First-principles data

According to HSE06, As substituting for Ge (next to 1 Ge and 3 Si) in SiGe (P21/m) (12.5% As) has a theoretical largest energy gap near the Fermi level of 0.837 eV and a theoretical electronic gap between occupied and empty levels of 0.000 eV. Experimentally, Si0.5Ge0.5 (alloy, amorphous) has an optical gap of 1.43 eV (film, hydrogenated a-Si,Ge:H, about 50 at.% Ge, magnetron sputtered, Tauc plot). According to r2SCAN0, cinnabar (mercury(II) sulfide) has a theoretical largest energy gap near the Fermi level of 3.069 eV and a theoretical electronic gap between occupied and empty levels of 3.069 eV. In the lab, it shows a band gap of 2.0 eV (hexagonal, 300 K). At the HSE06 level, Si substituting for Al in CaAl2Se4 (Cccm) (1 in 12) shows a theoretical largest energy gap near the Fermi level of 2.517 eV and a theoretical electronic gap between occupied and empty levels of 0.000 eV. According to WC, a Cl-on-O substitution (Cl$_{O}$) (site 3 of 3) in lutetium digermanate (C2/m) (1 in every 21 substituted) has a theoretical largest energy gap near the Fermi level of 2.033 eV and a theoretical electronic gap between occupied and empty levels of 0.438 eV. According to HSE06, ScSbNi$_{2}$O$_{6}$ (R3) has a theoretical largest energy gap near the Fermi level of 4.411 eV, a theoretical electronic gap between occupied and empty levels of 4.411 eV and a largest single-site spin moment (m$_{max}$) of 1.699 μB. When it is measured, the ordered moment is 1.87 μB (for Ni, in a helical model with equal moments, at 1.7 K, by neutron diffraction, on a powder). At the HSE06 level, a Rb-on-Cs substitution (Rb$_{Cs}$) (9-fold site) in Cs$_{3}$HSe$_{2}$O$_{8}$ phase III (1 in every 6 substituted) (remark: doubtful: the cells may differ in a second way, such as a distortion that only some of them made, so their differences needn't come from the stated change) shows a theoretical largest energy gap near the Fermi level of 5.635 eV and a theoretical electronic gap between occupied and empty levels of 5.635 eV. According to HISS, an As-on-Te substitution (As$_{Te}$) in Mg$_{2}$CdHgTe$_{4}$ (I$\bar{4}$) (1 in every 16 substituted) has a theoretical largest energy gap near the Fermi level of 1.873 eV and a largest single-site spin moment (m$_{max}$) of 0.214 μB. At the HSE06 level, a neutral Rb vacancy in CsRb2Ag3As2 (R-3m) (32-atom cell) shows a theoretical largest energy gap near the Fermi level of 1.810 eV and a theoretical electronic gap between occupied and empty levels of 0.000 eV. At the HSE06 level, Al substituting for Mg in MgCdSeTe (I212121) (25% Al) shows a theoretical largest energy gap near the Fermi level of 1.374 eV and a theoretical electronic gap between occupied and empty levels of 0.000 eV. According to HSE06, Pb substituting for In in NaInSe2 (R-3m) (1 in 7) (remark: doubtful: a hybrid seldom loses a moment, so this one has probably kept a false state from its start) has a theoretical largest energy gap near the Fermi level of 1.329 eV, a theoretical electronic gap between occupied and empty levels of 0.000 eV, a M$_{tot}$ per cell of 0.000 μB and a largest single-site spin moment (m$_{max}$) of 0.000 μB. At the TPSS level, a 2D sheet of platinum(IV) selenide shows a theoretical largest energy gap near the Fermi level of 1.420 eV and a theoretical electronic gap between occupied and empty levels of 1.420 eV. According to HSE06, MgCd3Zn2O6 (Pm) has a theoretical largest energy gap near the Fermi level of 1.664 eV and a theoretical electronic gap between occupied and empty levels of 1.664 eV. According to HSE06, Al$_{2}$Se$_{2}$Te (I4$_{1}$md) has a theoretical largest energy gap near the Fermi level of 3.317 eV and a theoretical electronic gap between occupied and empty levels of 3.317 eV. According to DD-RSH-CAM, N substituting for O (4-fold site) in Ba2LaSbO6 (C2/m) (1 in 24) (remark: doubtful) has a theoretical largest energy gap near the Fermi level of 3.993 eV. According to HSE06, Mg$_{2}$Zn$_{2}$SeTe$_{3}$ (Pm) has a theoretical largest energy gap near the Fermi level of 1.777 eV and a theoretical electronic gap between occupied and empty levels of 1.777 eV. According to HSE06, LaIrH6 (R-3m) has a theoretical largest energy gap near the Fermi level of 3.472 eV and a theoretical electronic gap between occupied and empty levels of 3.472 eV. According to HSE06, an As-on-S substitution (As$_{S}$) (site 2 of 3) in Mg$_{6}$S$_{5}$Se (C2/m) (1 in every 20 substituted) has a theoretical largest energy gap near the Fermi level of 1.781 eV, a theoretical electronic gap between occupied and empty levels of 0.762 eV, a M$_{tot}$ per cell of 1 μB and a largest single-site spin moment (m$_{max}$) of 0.431 μB. At the HSE06 level, a neutral K vacancy (site 2 of 2) in K2NaSbO4 (I-4) (32-atom cell) shows a theoretical largest energy gap near the Fermi level of 4.172 eV, a theoretical electronic gap between occupied and empty levels of 0.019 eV, a M$_{tot}$ per cell of 1 μB and a largest single-site spin moment (m$_{max}$) of 0.104 μB. At the DD-RSH-CAM level, a Br-on-At substitution (Br$_{At}$) in francium astatide (Pm$\bar{3}$m) (1 in every 16 substituted) shows a theoretical largest energy gap near the Fermi level of 4.423 eV and a theoretical electronic gap between occupied and empty levels of 4.423 eV. According to LC-ωPBE, a neutral O-site vacancy (V$_{O}$) (next to 2 Mg, 1 Sn and 1 Zn) in Mg$_{3}$ZnSn$_{2}$O$_{8}$ (Imm2) (supercell size: 28 atoms) has a theoretical largest energy gap near the Fermi level of 7.630 eV and a theoretical electronic gap between occupied and empty levels of 7.630 eV. At the HSE06+D3(BJ) level, Hf$_{3}$S$_{5}$Te (P31m) shows a theoretical largest energy gap near the Fermi level of 1.536 eV and a theoretical electronic gap between occupied and empty levels of 1.536 eV. According to SCAN0, a vanadium-on-Mo substitution in Rb$_{2}$MoO$_{2}$S$_{2}$ (C2/c) (1 in every 4 substituted) (remark: doubtful) has a theoretical largest energy gap near the Fermi level of 2.640 eV. At the r2SCAN level, Al$_{6}$P$_{4}$AsSb (Pm) shows a theoretical largest energy gap near the Fermi level of 0.946 eV and a theoretical electronic gap between occupied and empty levels of 0.946 eV. At the HSE06 level, an As-on-S substitution (As$_{S}$) in In$_{2}$S$_{2}$Te (I4$_{1}$md) (1 in every 12 substituted) shows a theoretical largest energy gap near the Fermi level of 1.772 eV and a theoretical electronic gap between occupied and empty levels of 0.000 eV.